* In₂NP (space group P3m1), +0.8% isotropic strain within the (10-10) plane: DFT (LDA) density of states within about 0.2 eV of the Fermi level 0.130 states/eV per atom, energy relative to the unstrained cell 1.171 meV/atom, mean in-plane stress, positive in tension 1.197 GPa
* rubidium copper sulfide Rb₂Cu₃S₄ (space group Fmmm): DFT-r2SCAN volume 24 Å³ per atom
* Ta3NbC4 (space group C2/m): DFT-r2SCAN lattice constant a 10.49 Å, lattice constant b 3.159 Å, lattice constant c 5.480 Å, density 12.70 g/cm³, mean distance to the nearest neighbour 2.231 Å, β of the conventional cell 100.1 °
* Hg₇S₅Se₂ (space group I-4m2): Stillinger-Weber (force field) volume 26 Å³ per atom
* K3Mn2ZnF9 (space group P4/mmm): PBE+U formation energy -3.0 eV per atom
* Mg2ZnO3 (space group Immm), +2% biaxial strain in the (010) plane: DFT-PBE lattice constant a 3.089 Å, lattice constant b 4.206 Å, lattice constant c 9.254 Å, density 4.474 g/cm³, mean distance to the nearest neighbour 2.103 Å, shortest distance from O to its first shell of neighbours 2.103 Å
* TaWMo intermetallic (space group Fmm2), (001) plane strained biaxially by +1.6%, remaining dimensions unchanged: EAM (force field) energy relative to the unstrained cell 14.66 meV/atom, mean in-plane stress, positive in tension 8.583 GPa
* GeS, free-standing 2D crystal, constrained to the SnS lattice: DFT (LDA) mean distance to the nearest neighbour 2.338 Å, height between the outermost atoms 2.368 Å, mean distance from the Ge site to its 5 nearest neighbours 2.751 Å
* ordered Sc₀.₅In₀.₅N (space group R-3m), (0001) plane strained biaxially by -3.6%, remaining dimensions unchanged: PET-OMat-S (machine-learned potential) energy relative to the unstrained cell 47.87 meV/atom, mean in-plane stress, positive in tension -18.86 GPa
* barium hafnium titanium oxide Ba₃HfTi₂O₉ (space group Pmm2): DFT-r2SCAN volume 14 Å³ per atom
* rhombohedral Sb2Se3 (space group R-3m): PBE+D3 volume 27 Å³ per atom; vs experiment: Sb2Se3 (Pnma): volume 27.09 Å³/atom (diffraction)
* Zn2SSe (space group P3m1), +1% biaxial strain in the (0001) plane: SevenNet-0 (machine-learned potential) energy relative to the unstrained cell 1.593 meV/atom, mean in-plane stress, positive in tension 1.154 GPa
* cubic CsPbBr3 (space group Pm-3m), -1.6% uniaxial strain along [111]: DFT-PBE hole mass (harmonic mean over directions) 0.179 m_e, energy relative to the unstrained cell 0.424 meV/atom, uniaxial stress, positive in tension -0.196 GPa; vs experiment: unstrained CsPbBr3 (Pnma): hole mass 0.24 m_e (single crystal, angle-resolved photoelectron spectroscopy)
* In₅AlP₅As (space group P3m1), +0.8% strain applied along the [1-100] axis: HSE03 calculated smallest direct gap 1.109 eV
* hafnium zirconium niobium nitride Hf₂Zr₂NbN₅ (space group Cm): DFT-PBEsol density of states within about 0.2 eV of the Fermi level 0.266 states/eV per atom
* ordered Ta₀.₂Nb₀.₈As (space group C2/m): DFT-r2SCAN formation energy -0.4 eV per atom
* CoAuCu₂Sn₄ intermetallic (space group P3m1), -3% strain applied along the [11-20] axis: PET-OMat-S (machine-learned potential) energy relative to the unstrained cell 2.728 meV/atom, uniaxial stress, positive in tension -1.361 GPa
* tin aluminum tantalum oxide Sn₂AlTaO₆ (space group P4/mmm): DFT-PBE (remark: without LO-TO splitting) highest zone-center phonon 719 cm⁻¹
* WTaSTe₃ (space group P3m1): rev-vdW-DF2 density 8.980 g/cm³, mean distance to the nearest neighbour 2.672 Å, lattice constant a 3.491 Å, lattice constant c 13.66 Å, mean distance from the Ta site to its 6 nearest neighbours 2.781 Å
* barium silicide BaSi₂ (space group P6/mmm), at a pressure of 1.5 GPa: DFT-PBE density of states within about 0.2 eV of the Fermi level 0.592 states/eV per atom
* gallium niobium nitride Ga₃Nb₃N₈ (space group Pm), -2% isotropic strain within the (100) plane: DFT-PBE longest distance from Ga to its first shell of neighbours 2.020 Å, strain normal to the (100) plane 1.910 %
* potassium lithium tantalum oxide KLiTa₂O₆ (space group R3): revPBE volume 13 Å³ per atom
* ordered Sn₀.₁Si₀.₄Ge₀.₅ (space group I-4m2): DFT-r2SCAN (remark: doubtful: it includes the strain energy of another functional's geometry) formation energy 0.1 eV per atom
* Ba3CdF8 (space group Pm): SevenNet-l3i5 (machine-learned potential) (remark: without LO-TO splitting) highest zone-center phonon 343 cm⁻¹